Task: estimate the r2SCAN+rVV10 result for a neutral Pt-on-La antisite in La2Pt4Ga3Al (P-4m2) (30-atom cell, from the pure elements).
Answer: formation enthalpy 3.52 eV

Task: estimate the PBEsol result for Y3LuS3O4 (Amm2).
Answer: formation energy -2.98 eV atom⁻¹

Q: What does PBEsol+SOC give for Co substituting for Al in AlB2 (P6/mmm) (1 in 18)?
A: The maximum site-projected spin moment is 1.275 μB and the magnitude of the largest atomic orbital magnetic moment is 0.048 μB.

Q: What does LDA give for V substituting for Cr in Ti2CrCN2 (I4mm) (20% V) (remark: not the ground state)?
A: The near-Fermi-level density of states (DOS, window half-width ≈ 0.4 eV) is 0.684 states/eV per atom, the total spin moment m<sub>s</sub> of the cell is 0.000 μB and the maximum site-projected spin moment is 0.000 μB.

Task: estimate the AM05 result for the Cu<sub>3</sub>Si<sub>2</sub> (0001) surface (#166) (9.8 Å thick) (remark: doubtful: it includes the strain energy of another functional's geometry).
Answer: surface energy σ 2.05 J m-2

Task: estimate the mBEEF result for the Sr<sub>2</sub>Pt<sub>2</sub>Sn (100) surface (#15) (9.8 Å thick).
Answer: computed energy gap 0.00 eV

Q: What does PBEsol give for a (001) slab of VPt<sub>3</sub> (~9 Å thick ({0001} of the parent hexagonal lattice), outermost Pt replaced by Pd)?
A: The work function is 5.04 eV.

Task: estimate the HISS result for a nanosheet of NiBi<sub>2</sub>F<sub>8</sub> (#12) (number of layers: 2) (remark: not the ground state).
Answer: ionization energy 9.88 eV

Q: What does PBEsol give for the Zr<sub>2</sub>N<sub>2</sub>O (100) surface (#12) (15.6 Å thick)?
A: The surface energy σ is 1.63 J m-2.

Q: What does LDA give for the Cr<sub>3</sub>Si<sub>4</sub> (110) surface (#139) (4.3 Å thick)?
A: The computed energy gap is 0.00 eV.

Q: What does PBEsol give for a (110) slab of FeP<sub>4</sub> (t ≈ 9 Å, outermost P atoms replaced with Sb)?
A: The mean nearest-neighbour (NN) spacing is 2.225 Å, the geometric thickness (center to center of the outermost atoms) is 8.733 Å and the nearest-neighbor distance between a substituted site and the rest of the film is 2.443 Å.

Task: estimate the LDA result for Hf<sub>2</sub>TiRu (#123).
Answer: near-Fermi-level density of states (DOS, window half-width ≈ 0.4 eV) 1.177 states/eV per atom

Q: What does PBEsol give for a (100)-oriented surface of SmNi₂Ge₂ (I4/mmm, #139) (4.1-Å-thick slab)?
A: The computed energy gap is 0.00 eV.

Task: estimate the HSE06 result for the RuZn<sub>3</sub> (100) surface (#139) (7.4 Å thick) (remark: doubtful: it includes the strain energy of another functional's geometry).
Answer: surface energy σ 1.72 J m-2

Task: estimate the MS-B86bl result for a neutral Ru-site vacancy (VRu) (site 4 of 4) in TaNbRu<sub>4</sub>Rh<sub>2</sub> (#25) (relative to the pure elements, supercell of 32 atoms) (remark: doubtful: it includes the strain energy of another functional's geometry).
Answer: formation enthalpy 2.42 eV

Q: What does r2SCAN+SOC give for a neutral C-site vacancy (VC) (next to 3 Mo and 3 Zr) in Zr<sub>2</sub>Ta<sub>2</sub>MoC<sub>5</sub> (#12) (supercell of 30 atoms)?
A: The near-Fermi-level density of states (DOS, window half-width ≈ 0.4 eV) is 0.324 states/eV per atom.

Task: estimate the r²SCAN result for the La<sub>3</sub>NPSb (001) surface (#11) (9.2 Å thick).
Answer: surface energy σ 0.65 J m-2

Q: What does LDA give for the (110) surface of Ti2NbCo (P4/mmm) (8.5 Å film)?
A: The work function is 4.33 eV.

Task: estimate the r2SCAN+D3(BJ) result for a neutral O interstitial defect (O<sub>i</sub>) in Ba<sub>3</sub>Ca<sub>3</sub>As<sub>2</sub>P<sub>4</sub> (#189) (supercell of 36 atoms).
Answer: computed width of the largest electronic gap close to E<sub>F</sub> 0.327 eV and computed energy separation between the highest filled and lowest empty states 0.327 eV

Q: What does PBEsol give for ZnGa2Po2Te2 (C2)?
A: The formation energy is -0.23 eV atom⁻¹.

Task: estimate the PBEsol result for a Pb substitutional on In (PbIn) (site 2 of 3) in MgZr<sub>2</sub>In<sub>5</sub> (#55) (1 out of 20).
Answer: near-Fermi-level density of states (DOS, window half-width ≈ 0.4 eV) 0.459 states/eV per atom

Q: What does r²SCAN give for a Zn substitutional on Cd (ZnCd) in CdInAsS (#160) (1 out of 7)?
A: The substitution energy is -0.03 eV.

Task: estimate the r²SCAN result for Mg<sub>3</sub>ZnGa<sub>4</sub> (#71).
Answer: formation energy -0.05 eV atom⁻¹

Q: What does PET-OMAD-S (machine-learned potential) give for Hg<sub>3</sub>Zn<sub>2</sub>Se<sub>2</sub>Te<sub>3</sub> (#8)?
A: The bulk modulus is 46 GPa.

Task: estimate the HSE06 result for the WPt<sub>12</sub> (001) surface (#204) (3.7 Å thick).
Answer: near-Fermi-level density of states (DOS, window half-width ≈ 0.2 eV) 0.901 states/eV per atom

Task: estimate the HISS+SOC result for the Ta<sub>3</sub>MoGa<sub>2</sub>C<sub>2</sub> (11-20) surface (#156) (4.6 Å thick).
Answer: computed energy gap 0.00 eV

Q: What does PBEsol+SOC give for the TiCo<sub>2</sub>Al (100) surface (#44) (4.6 Å thick)?
A: The work function is 4.22 eV.

Q: What does r²SCAN give for a Mo substitutional on Si (MoSi) in davemaoite (CaSiO<sub>3</sub>) (#221) (1 out of 8)?
A: The unit-cell parameter a is 3.628 Å, the mean distance between the dopant and its 6 nearest neighbours is 1.951 Å and the lattice volume change on a per-atom basis is 4.874 %.

Experimentally, CuInS2 (I-42d) has a band gap of 1.53 eV (chalcopyrite, single crystal, 300 K, spectroscopic ellipsometry).
Task: estimate the PBEsol result for chalcopyrite CuInS<sub>2</sub>.
Answer: computed energy separation between the highest filled and lowest empty states 0.000 eV and computed width of the largest electronic gap close to E<sub>F</sub> 0.227 eV

Task: estimate the PBEsol result for a Cd substitutional on Au (CdAu) in Y<sub>3</sub>Ru<sub>2</sub>Au (#123) (1 out of 4).
Answer: substitution energy 1.03 eV

Task: estimate the HISS result for a nanosheet of TlAu<sub>3</sub>O<sub>6</sub> (#12) (number of layers: 2).
Answer: computed energy gap 3.76 eV

Q: What does r2SCAN+rVV10 give for HfRuNiZn (Pmmm)?
A: The near-Fermi-level density of states (DOS, window half-width ≈ 0.4 eV) is 0.245 states/eV per atom.